Calculated properties

Task: estimate the PBE result for Si substituting for Ga (site 2 of 2) in InGa2N3 [Cmc21] (25% Si).
Answer: lattice parameter a 3.272 Å, b-axis length 17.68 Å, unit-cell edge length c 5.352 Å, mean distance between the dopant and its 4 nearest neighbours 1.836 Å and volumetric strain based on volume per atom -1.408 %

Q: What does PBE give for a Ge-on-Al substitution (Ge_Al) in a sheet of AlCl3 (12.5% Ge)?
A: The conduction band minimum below the vacuum level is 6.0 eV.

Q: What does EAM (force field) give for Ni2Fe [I4/mmm]?
A: The lowest optical phonon frequency at Γ (imaginary shown as negative) is 247.6 cm⁻¹.

Q: What does MACE-MPA-0 (machine-learned potential) give for a neutral Nb-site vacancy (V_Nb) in Nb4GaSe8 [F-43m] (26-atom cell, from the pure elements)?
A: The formation energy E_f is 2.5 eV.

Q: What does LDA give for the (100) surface plane of ordered PbS0.5Se0.5 [P4/nmm] (6.4 Å film)?
A: The conduction band minimum below the vacuum level is 4.2 eV.

Task: estimate the PBE+D3(BJ) result for a sheet of 1T-PtSSe (1 layer).
Answer: energy of cleavage 0.7 J m⁻²

Q: What does SevenNet-0 (machine-learned potential) give for AlInO3 [Cc] (remark: without LO-TO splitting)?
A: The highest Γ-point phonon frequency is 769 cm⁻¹.

Task: estimate the PBEsol result for AgCl [P63mc].
Answer: average volume per atom 26 Å³/atom
As measured, AgCl (Fm-3m) has a volume of 21.33 Å³/atom (diffraction).